Computed values

crystal	space group	case	method	remark	result	expt.
Mg3PtGa3Ge2	P-62m	-	SCAN+rVV10	-	formation energy per atom -0.4 eV atom⁻¹	-
C2N2Se2Sn	P-1	2 GPa	evGW0@r2SCAN	-	calculated VBM–CBM gap 3.4 eV	-
Nb2Si2Ti	P4/mbm	-	DFT (LDA)	-	density of states N(E) averaged over approximately EF ± 0.2 eV 0.289 states/eV per atom	-
La4O12Ti3	R-3	under biaxial strain of -1% in the (11-20) plane	PET-MAD-S 1.6+D3(BJ) (machine-learned potential)	-	atomic volume 12 Å³ per atom	unstrained La4O12Ti3 (R-3): volume = 12.33 Å³/atom (diffraction)
Al2Ga2NP3	Cm	under biaxial strain of +1% in the (100) plane	DFT-PBEsol	-	calculated VBM–CBM gap 0.4 eV	-
PbLaZnNbO6	R3	-	WC	doubtful	hole effective mass (harmonic mean over directions) 2.093 m0	-
AgI5In4	R-3m	-	DFT-PBEsol	without LO-TO splitting	highest-frequency Γ mode without LO–TO splitting 108 cm-1	-
GeSnTe3	P-31m	-	r2SCAN+rVV10	-	density of states N(E) averaged over approximately EF ± 0.2 eV 0.369 states/eV per atom	-
Te4Zr5	I4/m	+3% axial strain in the [100] direction	CHGNet 0.3.0 (machine-learned potential)	-	atomic volume 26 Å³ per atom	unstrained Te4Zr5 (I4/m): volume = 24.74 Å³/atom (293 K, diffraction)
MnTe4TiV	Cm	-	DFT-PBEsol	not the ground state	mean first-shell distance at the Te site 2.739 angstrom	-
GeO4Si	P-42_1m	under biaxial strain of +1.6% in the (100) plane	GW (G₀W₀@PBE)	-	calculated VBM–CBM gap 5.1 eV	-
Nb3TaRu4	P4/mmm	-	DFT-HSE06	-	atomic volume 16 Å³ per atom	-
zirconium monoboride	Pnma	-	DFT-r2SCAN	-	density of states N(E) averaged over approximately EF ± 0.2 eV 0.574 states/eV per atom; polycrystalline shear modulus in the Voigt-Reuss-Hill approximation 145.2 GPa; VRH-averaged elastic modulus E 342.2 GPa; Hill-averaged Poisson ratio 0.178; longitudinal wave velocity of the polycrystalline aggregate 7.713 km s⁻¹; vt (polycrystal) 4.827 km s⁻¹	-
AsIn4NP2	P3m1	-	GFN1-xTB (tight binding)	-	C44 7.09 GPa; Hill-averaged Poisson ratio 0.386; HV (empirical estimate) 2.239 GPa; longitudinal wave velocity of the polycrystalline aggregate 3.932 km s⁻¹; vt (polycrystal) 1.693 km s⁻¹; Debye characteristic temperature from elastic data 196.2 K	-
S3SeSn4	Cm	ordered, space group Cm, 40% unlike pairs	rev-vdW-DF2	-	configurational energy relative to the ordered Cm structure containing 50% unlike pairs -1.351 meV/atom	-
As3Ga7N3Sb	Imm2	-	DFT-r2SCAN	-	atomic volume 18 Å³ per atom	-
TiCo3Ni5	Imm2	-	DFT-PBEsol	-	density of states N(E) averaged over approximately EF ± 0.2 eV 1.188 states/eV per atom; spin polarization near the Fermi level -61.70 %; largest local magnetic moment (spin contribution) 1.413 Bohr magnetons	-
C6H6N2OTe2	P21	-	DFT (LDA)	-	calculated VBM–CBM gap 0.7 eV	-
Pb3SSe3Zn	Cm	-	SG4	-	atomic volume 27 Å³ per atom	-
AlAsHf2Ni2	I-42d	-1% axial strain in the [001] direction	evGW@r2SCAN	-	calculated VBM–CBM gap 1.1 eV	-
MoPd7	I4/mmm	(100) biaxial strain, ε∥ = -2.25%, ε⊥ = 0	PET-MAD-S 1.6 (machine-learned potential)	-	total energy per atom referenced to zero strain 20.18 meV/atom; mean in-plane stress (negative in compression) -10.29 GPa	-
AlAuHf2	I4/mmm	-	DFT-r2SCAN	-	bulk modulus 136 GPa	-
niobium pentoxide	P-1	-	HSE06+D3	-	calculated VBM–CBM gap 4.2 eV	Nb2O5 (phase not stated): band gap = 3.4 eV (approximate)
Co3FeY2	R-3m	-	PET-OMat-S (machine-learned potential)	-	polycrystalline shear modulus in the Voigt-Reuss-Hill approximation 31.01 GPa; VRH-averaged elastic modulus E 84.27 GPa; C11 139.1 GPa; C12 78.28 GPa; C13 79.85 GPa; C33 141.7 GPa	-
C2Hf3S2Ti	P-6m2	-	PET-MAD-S 1.6 (machine-learned potential)	-	atomic volume 14 Å³ per atom	-
Br3Rb2Tl	Immm	lattice parameters set to K2TlBr3 values	DFT-r2SCAN	-	bulk modulus 24 GPa	-
Lu3O4I	P4/mmm	on the lattice of Lu3O4At	DFT-r2SCAN	-	C33 58.84 GPa; C44 6.31 GPa; Hill-averaged Poisson ratio 0.272	-
As3In7Sb4	R3	-	DFT-r2SCAN	-	atomic volume 32 Å³ per atom	-
Ge4Pd3Sr2Zn	P-4m2	-0.5% axial strain in the [001] direction	DFT-PBEsol	-	atomic volume 19 Å³ per atom	-
CdHg3S2Te2	R3m	-	Stillinger-Weber (force field)	-	C44 17.66 GPa; Hill-averaged Poisson ratio 0.341; longitudinal wave velocity of the polycrystalline aggregate 3.204 km s⁻¹; vt (polycrystal) 1.574 km s⁻¹; Debye characteristic temperature from elastic data 171.1 K	-
B2In3P5	P4/mmm	-	PET-OMat-S (machine-learned potential)	-	atomic volume 17 Å³ per atom	-
Ag2Au6CaSr3	F222	-	DFT-r2SCAN	-	atomic volume 25 Å³ per atom	-